Simulation summary

When LiCu₂ (space group P3̄m1) (in the LiAg₂ lattice) is calculated with PBEsol (remark: without LO-TO splitting), the highest-frequency Γ mode without LO–TO splitting is 181 cm^-1.

We ran PET-OMAD-S (machine-learned potential) on InAl₃Sb₄ (space group Amm2) (under uniaxial strain of +2% in the [001] direction) and found that its V/N is 31 Å^3/atom.

We ran PBEsol on InGaP₂ (space group P3m1) ((0001)-plane biaxial strain: -2.4%) and found that its E(ε) − E(0) is 13.76 meV per atom and its average in-plane normal stress (+ tensile, − compressive) is -4.125 GPa.

When PdNiSi₂ (space group Pmn2₁) is calculated with PET-OMat-S (machine-learned potential), the bulk elastic modulus is 150 GPa.

When Pb₂FeCoO₆ (space group Fm3̄m) is calculated with LDA (remark: doubtful), the electronic density of states near the Fermi level (within about 0.2 eV) is 0.642 states/eV per atom.

We ran PET-OMat-S (machine-learned potential) on HfPb5C3Ge3 (space group P3m1) and found that its lowest ω_opt(Γ) (< 0 if imaginary) is -45.67 cm^-1.

We ran PBE on Sr2HfMnO6 (space group P4/mmm) (remark: not the ground state; doubtful) and found that its electronic density of states near the Fermi level (within about 0.2 eV) is 0.160 states/eV per atom and its electron spin polarization in an energy window around EF is 61.03 %.

When BaCaTi₂O₆ (space group Fm3̄m) is calculated with PBEsol, the V/N is 12 Å^3/atom.

We ran PBE on scandium aluminate (ScAlO₃) (space group Cm) ((100)-plane biaxial strain: +2%) and found that its E(ε) − E(0) is 5.597 meV per atom and its average in-plane normal stress (+ tensile, − compressive) is 4.016 GPa.

When SrCaSi (space group Pnma) ((001)-plane biaxial strain: -1%) is calculated with r2SCAN, the maximum first-shell Sr–neighbour separation r_max is 3.788 angstrom and the strain perpendicular to the (001) plane is 0.771 %.

We ran r2SCAN on TaNbVN₃ (space group Pm) ((100)-plane biaxial strain: -2.4%) and found that its V/N is 10 Å^3/atom.

When Si3CO8 (space group C2/m) (at 8 GPa) is calculated with PBE, the maximum first-shell Si–neighbour separation r_max is 1.885 angstrom and the relative change in volume ΔV/V0 is -4.874 %.

When LiInO2 (space group I41/amd) (-1% uniaxial strain along [001]) is calculated with LDA, the V/N is 10 Å^3/atom.

We ran PBE0@PBE on a sheet of arsenic tritelluride (As₂Te₃) (isotropic in-plane strain of +0.8%) and found that its EA is 3.8 eV.

We ran PBEsol on a sheet of SrPbPBr and found that its lowest ω_opt(Γ) (< 0 if imaginary) is 58.58 cm^-1.

When a sheet of MoSeTe is calculated with PBEsol, the EA is 3.7 eV.

We ran PBE+D3(BJ) on β-InSe (space group P63/mmc) and found that its bulk elastic modulus is 26 GPa. In experiments on InSe (3-layer polytype, R3m), the bulk modulus is 35 GPa (ultrasonic measurement).

When NbN (space group Fm-3m) (at 4.5 GPa) is calculated with PBE, the electronic density of states near the Fermi level (within about 0.2 eV) is 0.487 states/eV per atom and the average Fermi velocity is 8.308 10⁵ m/s.

We ran HSE06 on Mn₂Co₂N (space group Cmmm) ([010]–[100] shear strain: +4.5%) and found that its calculated Eg is 0.0 eV.

When YIn₂AlN₄ (space group Pm) is calculated with PET-OMAD-S (machine-learned potential), the bulk elastic modulus is 137 GPa.

When LaYFe₂O₆ (space group P4/mmm) is calculated with PBE, the total magnetic moment per atom is 0.6 μB/atom.

We ran GFN1-xTB (tight binding) on In₄PAs₃ (space group Pmm2) ((001)-plane biaxial strain: +1.2%) and found that its V/N is 28 Å^3/atom.

We ran PBE on In7Ga (space group Cmmm) (+0.75% uniaxial strain along [100]) and found that its electronic density of states near the Fermi level (within about 0.2 eV) is 0.462 states/eV per atom and its stress along the uniaxial loading direction (positive for tension) is 0.210 GPa.

When a sheet of ZrSnS₂Se₂ (isotropic in-plane strain of -1.5%) is calculated with PBEsol, the calculated Eg is 0.0 eV.

We ran PBEsol on iron trifluoride (FeF₃) (space group Pm3̄m) ((001)-plane biaxial strain: +1.6%) and found that its total magnetic moment per atom is 1.2 μB/atom.

We ran PBE on GaInSb2 (space group P3m1) and found that its formation energy is -0.1 eV atom⁻¹.

We ran PET-OMat-S+D3(BJ) (machine-learned potential) on TaNb₂VO₁₀ (space group Pm) ((001)-plane biaxial strain: -2.25%) and found that its E(ε) − E(0) is 9.638 meV per atom and its average in-plane normal stress (+ tensile, − compressive) is -5.250 GPa.

When GaBAs₂ (space group P6̄m2) (in the GaBP₂ lattice) is calculated with HSE06, the calculated Eg is 0.8 eV.

When a sheet of In₆Se₅S is calculated with GLLB-SC, the electron effective mass m* is 0.22 m_e.

When SnPtS₄ (space group P3m1) is calculated with MACE-MPA-0+D3(BJ) (machine-learned potential), the lowest ω_opt(Γ) (< 0 if imaginary) is 23.10 cm^-1.

When GaAsP2Se6 (space group R3) is calculated with rVV10, the bulk elastic modulus is 24 GPa.

When alpha-silicon nitride (under uniaxial strain of -2.4% in the [112̄0] direction) is calculated with GLLB-SC, the calculated Eg is 7.5 eV. In the lab, unstrained Si3N4 (P31c) shows an optical gap of 5.6 eV (powder, diffuse reflectance edge).